Computed values

Calculations on HfNb2Te6 [P-31m] with HSE06+D3(BJ) yield a V/N of 24.8 A^3/atom.
Calculations on Zr₃TaC [Pm3̄m] with LDA+SOC yield a V/N of 17.9 A^3/atom.
With LDA, we obtain for Ti3Zn2Ga [P-3m1] a V/N of 14.5 A^3/atom.
With LDA, we obtain for galena (PbS) [Fm-3m] (+1% uniaxial strain along [110]) a V/N of 25.1 A^3/atom. As measured, unstrained PbS (Fm-3m) has a volume of 25.86 Å³/atom (120 K, diffraction).
With GGA-PBEsol, we obtain for In₄BPAs₄ [Imm2] a V/N of 24.2 A^3/atom.
With MACE-MPA-0 (machine-learned potential), we obtain for Ni₃CuAl₂ [P4/mmm] a V/N of 11.8 A^3/atom.
Calculations on MnGa4 [Im-3m] (at 4 GPa) with LDA yield a V/N of 15.8 A^3/atom.
Calculations on MgY₃N [Pmmm] with r²SCAN+SOC yield a V/N of 23.7 A^3/atom.
With GFN1-xTB (tight binding), we obtain for 2H-GaAs (-1% biaxial strain parallel to (112̄0)) a V/N of 23.7 A^3/atom. Experimentally, unstrained GaAs (F-43m) has a volume of 22.59 Å³/atom (diffraction).
Calculations on V₃B₄ [Immm] (uniaxial [100] strain of -2%) with SOGGA11 yield a V/N of 8.8 A^3/atom. Experiment gives unstrained V3B4 (Immm) a volume of 8.52 Å³/atom (diffraction).
With r²SCAN, we obtain for KInS2 [P3m1] a V/N of 26.3 A^3/atom. When KInS2 (C2/c) is measured, the volume is 27.91 Å³/atom (diffraction).
Calculations on ordered YSc₀.₅In₀.₅N₂ [Cmmm] (+2.4% biaxial strain parallel to (001)) with PET-OMat-S (machine-learned potential) yield a V/N of 14.1 A^3/atom.
With PET-MAD-S 1.6+D3(BJ) (machine-learned potential), we obtain for ordered Hf₀.₈Zr₀.₂S₁.₂Se₀.₈ [P3m1] a V/N of 23.5 A^3/atom.
With r²SCAN, we obtain for Mn₂RuC₆P₆ [P3̄1m] (remark: not the ground state) a V/N of 20.2 A^3/atom.
Calculations on wurtzite CdTe [P6₃mc] (+1% biaxial strain parallel to (112̄0)) with r²SCANh+SOC yield a V/N of 35.4 A^3/atom. Experiment gives unstrained CdTe (F-43m) a volume of 34.01 Å³/atom (diffraction).
Calculations on TaWPd₆ [Cmmm] with EAM (force field) yield a V/N of 15.7 A^3/atom.
With MACE-MPA-0 (machine-learned potential), we obtain for orthorhombic tridymite (SiO2) [C2221] a V/N of 15.8 A^3/atom. Experiment gives it a volume of 15.08 Å³/atom (diffraction).
With optPBE-vdW, we obtain for RuIr₂Zn₆Pd₃ [Cmmm] a V/N of 14.3 A^3/atom.
Calculations on CaAgSi₃ [I4mm] with rev-vdW-DF2 yield a V/N of 18.8 A^3/atom.
With r²SCAN, we obtain for BaS₂ [I4/mcm] a V/N of 27.8 A^3/atom. In the lab, BaS2 (C2/c) shows a volume of 29.04 Å³/atom (diffraction).
With MACE-MPA-0 (machine-learned potential), we obtain for Cd3Zn2S4Se [R3m] a V/N of 24.5 A^3/atom.
With TM, we obtain for RbCsAg2Au2P2 [C2] a V/N of 30.8 A^3/atom.
Calculations on ScNi₄Ga [F4̄3m] with HISS yield a V/N of 12.4 A^3/atom.
Calculations on YLiO₂ [R3̄m] with HSE yield a V/N of 14.9 A^3/atom. Experiment gives YLiO2 (P21/c) a volume of 12.87 Å³/atom (diffraction).